{"formula": "ordered W0.5Mo0.5Si0.5Ge1.5", "sg": "Cm, no. 8", "case": "-0.5% [100] uniaxial strain", "xc": "DFT-PBEsol", "remark": "without LO-TO splitting", "highest zone-center phonon [cm-1]": 352}
{"formula": "spinel Ge3N4", "case": "+1% [001] uniaxial strain", "xc": "Hartree-Fock", "remark": "without LO-TO splitting", "highest zone-center phonon [cm-1]": 975, "measured": "unstrained Ge3N4 (Fd-3m): highest zone-centre phonon 854 cm⁻¹ (polycrystal, Raman)"}
{"formula": "Sn3Ca2O8", "sg": "C2/m, no. 12", "case": "at 15 GPa", "xc": "DFT-r2SCAN", "remark": "without LO-TO splitting", "highest zone-center phonon [cm-1]": 693}
{"formula": "Zn2SnGeP4", "sg": "I-4", "case": "+3.6% shear strain between [100] and [001]", "xc": "r2SCAN+D3(BJ)", "remark": "without LO-TO splitting", "highest zone-center phonon [cm-1]": 382}
{"formula": "PbZnAg2S4", "sg": "I-4, no. 82", "xc": "SOGGA", "remark": "doubtful: differences from other cells or methods may come from unequal k-meshes, smearings or other settings; without LO-TO splitting", "highest zone-center phonon [cm-1]": 298}
{"formula": "ordered Si0.3Ge0.7", "sg": "R3m, no. 160", "case": "biaxially strained by +2% in the (0001) plane", "xc": "DFT-r2SCAN", "remark": "without LO-TO splitting", "highest zone-center phonon [cm-1]": 452}
{"formula": "In6NP4As", "sg": "R3, no. 146", "case": "+2% equibiaxial strain in (0001), other strain components zero", "xc": "SevenNet-l3i5+D3(BJ) (machine-learned potential)", "remark": "without LO-TO splitting", "highest zone-center phonon [cm-1]": 374}
{"formula": "1T-SiTe2", "sg": "P-3m1", "case": "+1.2% biaxial strain in the (0001) plane", "xc": "rVV10", "remark": "without LO-TO splitting", "highest zone-center phonon [cm-1]": 272}
{"formula": "BeZn3Te4", "sg": "P3m1", "xc": "DFT-PBEsol", "remark": "without LO-TO splitting", "highest zone-center phonon [cm-1]": 461}
{"formula": "Hf3Ba4O10", "sg": "I4/mmm, no. 139", "case": "shear strain of +2.25% between the [100] and [001] directions", "xc": "DFT-HSE06", "remark": "without LO-TO splitting", "highest zone-center phonon [cm-1]": 713}
{"formula": "Zn2HgCd3Te6", "sg": "Cm, no. 8", "case": "biaxially strained by +2% in the (100) plane", "xc": "DFT-PBEsol", "remark": "without LO-TO splitting", "highest zone-center phonon [cm-1]": 172}
{"formula": "Ge4SSe2Te", "sg": "P4mm", "xc": "DFT-r2SCAN", "remark": "without LO-TO splitting", "highest zone-center phonon [cm-1]": 274}
{"formula": "TlNaI2", "sg": "R3m, no. 160", "xc": "DFT-r2SCAN", "remark": "without LO-TO splitting", "highest zone-center phonon [cm-1]": 123}
{"formula": "CdCa2SO6", "sg": "R-3, no. 148", "xc": "DFT-r2SCAN", "remark": "without LO-TO splitting", "highest zone-center phonon [cm-1]": 764}
{"formula": "ordered In0.4Al0.6P0.8Sb0.2", "sg": "R3m, no. 160", "case": "biaxially strained by +2% in the (11-20) plane", "xc": "DFT-HSE06", "remark": "without LO-TO splitting", "highest zone-center phonon [cm-1]": 435}
{"formula": "Co2RuScC", "sg": "P4/mmm, no. 123", "case": "biaxially strained by +1% in the (001) plane", "xc": "DFT-PBEsol", "remark": "without LO-TO splitting", "highest zone-center phonon [cm-1]": 601}
{"formula": "Al3CuRu2", "sg": "Cmmm, no. 65", "xc": "PET-OMAD-S (machine-learned potential)", "remark": "without LO-TO splitting", "highest zone-center phonon [cm-1]": 390}
{"formula": "TaRh", "sg": "P4/nmm", "xc": "DFT-r2SCAN", "remark": "without LO-TO splitting", "highest zone-center phonon [cm-1]": 197}
{"formula": "ordered CuIn0.5Al0.5Se2", "sg": "I-4, no. 82", "case": "biaxially strained by -0.75% in the (001) plane", "xc": "DFT-PBEsol", "remark": "without LO-TO splitting", "highest zone-center phonon [cm-1]": 339}
{"formula": "PtSnTiS6", "sg": "R3, no. 146", "case": "biaxially strained by +2.4% in the (0001) plane", "xc": "rVV10", "remark": "doubtful: the cells may differ in a second way, such as a distortion that only some of them made, so their differences needn't come from the stated change; without LO-TO splitting", "highest zone-center phonon [cm-1]": 309}
{"formula": "NaCl-type InAs", "case": "uniaxially strained by -4.5% along [110], zero transverse strain", "xc": "DFT-HSE06", "remark": "without LO-TO splitting", "highest zone-center phonon [cm-1]": 149, "measured": "unstrained InAs (F-43m): highest zone-centre phonon 221.8 cm⁻¹ (polycrystal, 295 K, micro-Raman)"}
{"formula": "Al5InAs6", "sg": "P-31m", "case": "-2% uniaxial strain along [1-100]", "xc": "DFT-PBEsol", "remark": "without LO-TO splitting", "highest zone-center phonon [cm-1]": 323}
{"formula": "ZnIrBa2N", "sg": "P4/mmm, no. 123", "case": "+1% [110] uniaxial strain", "xc": "DFT-r2SCAN", "remark": "without LO-TO splitting", "highest zone-center phonon [cm-1]": 791}
{"formula": "SnGe3SSe3", "sg": "R3m", "xc": "PET-OMat-S (machine-learned potential)", "remark": "without LO-TO splitting", "highest zone-center phonon [cm-1]": 237}